DFT results

When Y₂GaAl₄Si in No. 38 (+0.75% biaxial strain parallel to (001)) is calculated with PET-OMat-S (machine-learned potential), the volume is 19 Å³ per atom.

We ran optB88-vdW on YRh₂B₂C in No. 139 (pressurized to 20 GPa) and found that its volume is 11 Å³ per atom.

When Ge7Si in P-4m2 is calculated with r²SCAN, the volume is 22 Å³ per atom.

We ran r²SCAN on KGeP in No. 186 and found that its volume is 25 Å³ per atom.

When In₂AlBAs₄ in No. 38 is calculated with r²SCAN, the volume is 23 Å³ per atom.

We ran r²SCAN on Ta₃Zr₂Fe₂ in No. 12 (+1.2% biaxial strain parallel to (001)) and found that its volume is 18 Å³ per atom.

We ran MACE-MPA-0 (machine-learned potential) on Ti₂Cr₂CN₃ in No. 35 (+0.5% uniaxial strain parallel to [001]) and found that its volume is 9 Å³ per atom.

When PbCu3O4 in Pc is calculated with GGA-PBEsol, the volume is 12 Å³ per atom.

When Ni₂PdCuSn₄ in No. 164 is calculated with HSE06, the volume is 18 Å³ per atom.

When Ca₄As₂HBr in No. 166 is calculated with LDA, the volume is 23 Å³ per atom.

When ordered MnAl₂.₅Ga₀.₅ in No. 55 is calculated with GGA-PBEsol (remark: not the ground state), the volume is 14 Å³ per atom.

When MgAg₅P in No. 123 is calculated with MS-B86bl, the volume is 18 Å³ per atom.

When La₂InO₂ in No. 139 (+0.8% biaxial strain parallel to (001)) is calculated with PET-OMAD-S (machine-learned potential), the volume is 23 Å³ per atom.

When Ag in No. 225 is calculated with EAM (force field), the volume is 17 Å³ per atom. Experimentally, it has a volume of 16.87 Å³/atom (diffraction).

When Cu₅Zn₂Al in No. 139 is calculated with MACE-MPA-0 (machine-learned potential), the volume is 13 Å³ per atom.

When Ca₂Pd₆Ga in No. 12 (-1% uniaxial strain parallel to [100]) is calculated with r²SCAN, the volume is 18 Å³ per atom.